| Crystal | Symmetry | Case | observed | Functional | Remark | Result |
|---|---|---|---|---|---|---|
| Ni2ZnGe2 | P-3m1 | (0001) surface, no spin | - | r²SCAN | - | surface energy 1.12 J/m² |
| BPd2 | Pnnm | (010) slab | - | RPBE | - | surface energy 1.30 J/m² |
| SnGeO4 | P-421m | - | - | r²SCAN | - | net moment 0.00 μB per atom |
| NaNi3O4 | P-1 | - | - | r²SCAN | the magnetic order is undecided | net moment 0.12 μB per atom |
| BeCdSe2 | I-42d | - | - | r²SCAN | - | shear modulus 30 GPa; Young's modulus 77 GPa |
| CsAsSe3 | P21 | - | - | r2SCAN+rVV10 | - | density 4.44 g/cm³; energy above competing phases -8 meV/atom; cohesive energy 3.00 eV/atom |
| OZr2 | P312 | (10-11) slab | - | GGA-PBEsol | - | surface energy 2.02 J/m² |
| Ni4Al | P4/mmm | (001) surface | - | r²SCAN | - | surface energy 2.34 J/m² |
| AsNbSi | P4/nmm | - | volume = 16.04 Å³/atom (diffraction) | r²SCAN | - | volume 16.2 Å³ per atom |
| Ba3O9Ru2 | R-3m | - | - | r²SCAN | - | density 6.53 g/cm³; energy above competing phases 15 meV/atom; cohesive energy 5.18 eV/atom; states at Fermi level 0.48 per eV per atom |
| GaSnY2 | P21/m | - | - | GGA-PBEsol | - | shear modulus 47 GPa; Young's modulus 116 GPa |
| Cd5STe4 | R3m | (11-20) slab | - | r2SCAN+rVV10 | - | surface energy 0.35 J/m² |